[PBE+D3(BJ)] KNO3 phase IV(010) slab (Pnma, orthorhombic), d_slab = 5.3 Å: electron affinity = 2.5 eV
[PBE] WVS4 (P-6m2), As substituting for S (next to 3 V), 6.25% As: density of states within about 0.4 eV of the Fermi level = 0.342 states/eV per atom, spin polarisation near the Fermi level = -6.70 %, net spin moment of the cell = 3.232 μB, largest spin moment on one atom = 0.922 μB
[r²SCAN] O3 S3 Sc4 (R32, rhombohedral): hole mass (harmonic mean over directions) = 0.673 m_e
[RPBE] Cr2 O6 V1(001) slab (P42/mnm, tetragonal), d_slab = 17.1 Å: net moment = 0.6 μB/atom
[rev-vdW-DF2] Pt3 Se4 Te2 (P3m1, trigonal), isolated sheet, number of layers: 1: density of states within about 0.2 eV of the Fermi level = 0.270 states/eV per atom
[PBEsol] beta-Sn3N4 (P63/m), (0001) surface, 3.4 Å film: mean distance to the nearest neighbour = 2.017 Å, distance between the film's outermost nuclei = 3.012 Å, shortest distance between two atoms = 2.003 Å
[PBE] Hf2 N4 Ti1 Zr1 (P2/m, monoclinic): density of states within about 0.4 eV of the Fermi level = 0.374 states/eV per atom
[PBEsol] C1 Hf3 N2(001) slab (Immm, orthorhombic), d_slab = 9.6 Å: surface energy = 2.8 J/m2
[HSEsol] Pb4 S5 Sn1 (I4/mmm, tetragonal): computed band gap = 0.4 eV; vs experiment: Pb0.8Sn0.2S (alloy, Pnma): band gap = 1.22 eV (295 K, diffuse reflectance)
[LAK] Ca1 Mg2 O12 S3 (P63/m, hexagonal) (remark: doubtful): hole mass (harmonic mean over directions) = 4.706 m_e
[PBE] hexagonal ReB2: density of states within about 0.2 eV of the Fermi level = 0.211 states/eV per atom
[PBEsol] ordered FeSe0.5Te0.5(100) slab (Pmmn, orthorhombic), d_slab = 7.8 Å: work function = 4.5 eV
[r2SCAN+D3(BJ)] Ga1 In1 O3 (R3c, rhombohedral), Pb-for-In substitution, x_Pb = 25%: computed gap between filled and empty levels = 0.000 eV
[revTPSS] Pb1 Se1 Sn1 Te1 (R3m, rhombohedral), Cl-for-Se substitution, x_Cl = 14.3%: computed widest gap near the Fermi level = 0.223 eV, computed gap between filled and empty levels = 0.000 eV
[MACE-MPA-0 (machine-learned potential)] rutile SnO2, neutral O vacancy, 24-atom host supercell, Sn-rich regime: defect formation energy = 1.6 eV
[PBEsol] Ga2 In1 O6 Sc1 (R3, rhombohedral): mean electronic relative permittivity = 4.656, long-wavelength refractive index (mean over directions) = 2.158, birefringence (extraordinary less ordinary index) = -0.045